Calculated properties

| Compound | Space group | System | Functional | Remark | Average volume per atom [Å³/atom] | experiment |
|---|---|---|---|---|---|---|
| hexagonal La2O3 | P-3m1 | -3% uniaxial strain along [11-20] | optB88-vdW | - | 16 | unstrained La2O3 (Ia-3): volume = 18.62 Å³/atom (diffraction) |
| ZrAs | R3m, no. 160 | - | r²SCAN | - | 20 | ZrAs (P63/mmc): volume = 20.16 Å³/atom (diffraction) |
| Cu2Sc2SeSTe2 | C2, no. 5 | - | r²SCAN+D3(BJ)-ATM | - | 22 | - |
| RbKAuBi | P21/m | - | PET-OMAD-S (machine-learned potential) | - | 36 | - |
| MnPd | P4/mmm | - | PBEsol | - | 14 | volume = 14.84 Å³/atom (diffraction) |
| Ca2ThS4 | Cmmm, no. 65 | - | SevenNet-0 (machine-learned potential) | - | 28 | - |
| MgRh5 | R32, no. 155 | - | mBEEF | - | 14 | - |
| CrTiSi3C5 | P3m1, no. 156 | +0.5% biaxial strain in the (0001) plane | LDA | - | 11 | - |
| InAl5N4P2 | R3, no. 146 | - | r²SCAN | - | 15 | - |
| CaYRu2Si2 | P4mm, no. 99 | - | PBEsol | - | 19 | - |
| CdHg2Zn2S5 | I-4m2, no. 119 | - | PBEsol | - | 23 | - |
| BaPtAl2 | R-3m | - | AM05 | - | 24 | - |
| Co2RhNi3Mg6 | Immm, no. 71 | +1% biaxial strain in the (001) plane | HSE06 | - | 14 | - |
| Na4BaAs2 | R-3m, no. 166 | - | PET-MAD-S 1.6 (machine-learned potential) | - | 27 | - |
| RhGa2 | I4/mcm | - | r²SCAN | doubtful | 17 | - |
| YZnGa | P63mc, no. 186 | - | LDA | - | 19 | - |